Na5CoSeO2 (space group P4/mmm) was studied in r2SCAN meta-GGA, where its formation energy equals -1.31 eV/atom.
Within HSE06 hybrid DFT, the calcium cadmium arsenide CaCdAs (space group C2/m, no. 12) (with the lattice vectors of CaZnAs) is found to have a theoretical band gap of 1.05 eV.
Within HSE06 hybrid DFT, the palladium nickel selenide Pd9Ni2Se (space group P4/mmm, no. 123) (with the lattice vectors of Pd9Ni2Te) is found to have a largest spin moment on one atom of 1.454 μB.
the Mg-Hf compound Mg5Hf3 (space group I4/mmm, no. 139) was studied in MACE-MPA-0 (machine-learned potential), where its elastic constant C44 equals 62.06 GPa and its Poisson's ratio (Hill average) equals 0.292.
the zirconium palladium silicide Zr2PdSi2 (space group Immm, no. 71) (at p = 1.5 GPa) was studied in CHGNet 0.3.0 (machine-learned potential), where its volume equals 17.0 Å³/atom.
Within SevenNet-l3i5 (machine-learned potential), LuKO2 (space group R-3m) is found to have a formation energy of -2.61 eV/atom.
Within DFT (PBEsol), the Ti-Fe-In compound Ti2Fe2In (space group P4/mbm, no. 127) is found to have a formation energy of -0.17 eV/atom.
Cr2GeN (space group P6_3/mmc, no. 194) (with the lattice vectors of Ti2GeN) was studied in DFT (PBEsol), where its magnetic moment equals 0.41 μB/atom.
the yttrium indium gallium phosphide Y2InGa2P5 (space group I4mm, no. 107) was studied in r2SCAN meta-GGA, where its density equals 4.785 g/cm³, its mean distance to the nearest neighbour equals 2.564 Å, its lattice constant a equals 3.907 Å, its lattice constant c equals 26.70 Å and its mean distance from the P site to its first shell of neighbours equals 2.711 Å.
TiHfS3Se (space group Cm, no. 8) was studied in rev-vdW-DF2, where its lowest optical phonon at the zone centre (negative if imaginary) equals -87.34 cm⁻¹.
the Y-Zn-Cd compound Y2Zn2Cd (space group P4/mbm, no. 127) was studied in r2SCAN meta-GGA, where its formation energy equals -0.41 eV/atom.
Within HSE06 hybrid DFT, SnCdSTe (space group I-4m2, no. 119) is found to have a theoretical band gap of 0.00 eV.
Within DFT-LDA, Hf3SSe3Te2 (space group Cm, no. 8) ((100) in-plane biaxial strain of -0.8%) is found to have a density of states within about 0.2 eV of the Fermi level of 0.116 states/eV per atom.
Within DFT (PBEsol), the lithium platinum hydride Li2PtH6 (space group Fm-3m, no. 225) is found to have a theoretical band gap of 2.51 eV.
Experiment gives PtCr3 (Pm-3n) a volume of 13.03 Å³/atom (diffraction). Within r2SCAN meta-GGA, A15 PtCr3 (space group Pm-3n, no. 223) is found to have a volume of 12.4 Å³/atom.
Within PBEsol+DMFT, the titanium tin platinum selenide TiSnPtSe6 (space group P312, no. 149) is found to have a largest lasting moment of a d shell in the paramagnet of 0.000 μB and a largest instantaneous moment of a d shell of 1.420 μB.